Simulation summary

formula  symmetry  case  observed  functional  remark  cell volume per atom [Å^3/atom]
FrInSe2  R-3m  -  -  PET-MAD-S 1.6+D3(BJ) (machine-learned potential)  -  30.6
YScCu2Ga2  P-3m1  at 6 GPa  -  HSE06  -  17.0
γ-TeO2  P2_12_12_1  -  volume = 15.23 Å³/atom (diffraction)  AM05  -  15.9
TlHI2  I4/mcm  -  -  MACE-MPA-0 (machine-learned potential)  -  35.4
Ga2TaNbO8  Cm  -  -  r²SCAN  -  12.4
NOIF4  I4cm  at 3 GPa  -  PET-OMAD-S+D3(BJ) (machine-learned potential)  -  14.2
In4NP2As  Pmm2  -  -  HSE03  -  23.4
CaAg2Ga3  P6/mmm  -  -  BEEF-vdW  -  20.6
A15 Nb3Rh  -  -  volume = 16.73 Å³/atom (diffraction)  r2SCAN+SOC  -  17.1
Sc5Co4Cu  P4/mmm  -  -  r2SCAN+rVV10  doubtful: the cells may be in different spin or electronic states, so their differences needn't come from the stated change  15.2
SiSn  P-6m2  -1% biaxial strain in the (0001) plane  -  GFN1-xTB (tight binding)  -  26.9
CoCu5  P2/m  -  -  r²SCAN  -  11.5
WSn3S5Se3  Pm  -  -  rVV10  -  24.4
CaPtGe  Imm2  at 3 GPa  CaPtGe (Pnma) at ambient pressure: volume = 19.59 Å³/atom (diffraction)  HSE06  -  19.2
Hf2Ti2N3  I4/mmm  -  -  PBEsol  -  11.9
delafossite CuAlO2  R-3m  +2% biaxial strain in the (10-10) plane  unstrained CuAlO2 (R-3m): volume = 10.04 Å³/atom (diffraction)  r²SCAN  -  10.2